Compound & Symmetry & Case & Method & Remark & Result & lab value \\
\hline
willemite-II Si3N4 & - & at 1.5 GPa & optB88-vdW & - & computed band gap 4.15 eV & Si3N4 (amorphous) at ambient pressure: band gap = 5.0 eV (298 K) \\
Li2TlPb & Fm-3m & - & PBE & - & volume 21.9 Å³ per atom & - \\
TaIrCo2 & P4/mmm & - & revPBE & - & volume 13.3 Å³ per atom & - \\
RbSnBr2I & P4/mmm & - & PBE & - & hole mass (harmonic mean over directions) 0.050 m_e & - \\
Zr3VC4 & Pm-3m & - & PBEsol & - & bulk modulus 244 GPa & - \\
Ba3SrNb2O9 & P6_3/mmc & at 4 GPa & WC & - & computed smallest direct gap 3.259 eV & - \\
CsLaS2 & R-3m & +1% biaxial strain in the (0001) plane & PBE & - & lowest optical phonon at the zone centre (negative if imaginary) 53.92 cm⁻¹ & - \\
CuAu-I AlGaAs2 & - & under biaxial strain of +3% in the (110) plane, other dimensions fixed & LDA & - & computed smallest direct gap 0.171 eV & - \\
CaSrHf2O6 & P4/mmm & - & r²SCAN & - & computed band gap 4.31 eV & - \\
zinc-blende BP & F-43m & - & LDA & - & volume 11.3 Å³ per atom & volume = 11.77 Å³/atom (diffraction) \\
MnS & P6_3/mmc & -1.6% [11-20] uniaxial strain & HSE03 & - & magnetic moment 0.00 μB per atom & - \\
Ru & - & under biaxial strain of +3% in the (10-10) plane, other dimensions fixed & PET-OMAD-S (machine-learned potential) & - & energy relative to the unstrained cell 54.65 meV/atom; mean in-plane stress, positive in tension 20.23 GPa & - \\
CoSiO3 & R-3 & - & PBE+U & - & magnetic moment 0.00 μB per atom & - \\
ScGa2AlS6 & R3 & - & MACE-MPA-0 (machine-learned potential) & - & shear modulus (Hill average) 18.53 GPa; Young's modulus (Hill average) 50.87 GPa; elastic constant C11 120.8 GPa; elastic constant C12 71.77 GPa; elastic constant C13 33.46 GPa; elastic constant C33 96.02 GPa & - \\
Al3GaO6 & R-3 & (0001) in-plane biaxial strain of -2% & PET-MAD-S 1.6 (machine-learned potential) & - & volume 8.5 Å³ per atom & - \\
Ti4CdAlC2 & P-6m2 & - & PBE & - & formation energy -0.67 eV per atom & - \\
Zn2LaTaN4 & I-4m2 & - & r²SCAN & - & density of states within about 0.2 eV of the Fermi level 0.013 states/eV per atom & - \\
TiMoAl4 & F222 & - & LDA & - & density of states within about 0.2 eV of the Fermi level 1.154 states/eV per atom; largest spin moment on one atom 0.000 μB & - \\
K2PtC2 & P-3m1 & - & PBEsol & - & volume 23.2 Å³ per atom & - \\
Ba2LaSbO6 & R-3 & - & GW (G₀W₀@PBE) & - & computed band gap 5.52 eV & - \\
AgFeC2O6 & R-3 & -3% [0001] uniaxial strain & PBE & not the ground state & volume 11.1 Å³ per atom & - \\
AlIn & Imma & - & PBE & - & density 5.278 g/cm³; mean distance to the nearest neighbour 3.125 Å; lattice constant a 6.376 Å; lattice constant b 8.956 Å; lattice constant c 6.250 Å & - \\
MgO & Fm-3m & - & GW (G₀W₀@LDA) & - & computed band gap 7.65 eV & band gap = 7.8 eV (rock-salt, approximate) \\
Lu9V10Ge10 & Immm & - & PBE & - & volume 18.3 Å³ per atom & - \\
LiCuCl2 & R-3m & at 3 GPa & HSE06 & - & computed smallest direct gap 4.451 eV & - \\
SnSi7C8 & Cm & at 6 GPa & r²SCAN & - & longest distance from Sn to its first shell of neighbours 2.115 Å; change in volume -2.646 % & - \\
K2InBO4 & F-43m & - & HSE06 & - & computed smallest direct gap 3.662 eV & - \\
Fe5Co2Pd3 & P4/mmm & - & MACE-MPA-0 (machine-learned potential) & - & formation energy -0.01 eV per atom & - \\
In6TeS2Se3 & - & free-standing 2D crystal & r²SCAN & - & computed band gap 1.89 eV & - \\
Sc2Ga3BN6 & Cm & - & PBE & - & hole mass (harmonic mean over directions) 0.666 m_e & - \\
rock-salt AgCl & Fm-3m & (111) in-plane biaxial strain of +1.6% & GFN1-xTB (tight binding) & - & electron effective mass 0.74 electron masses & unstrained AgCl (Fm-3m): electron mass = 0.43 m_e (polaron mass, cyclotron resonance) \\
Sc4S3Se3 & - & free-standing 2D crystal & WC & doubtful: it includes the strain energy of another functional's geometry & formation energy -1.78 eV per atom & - \\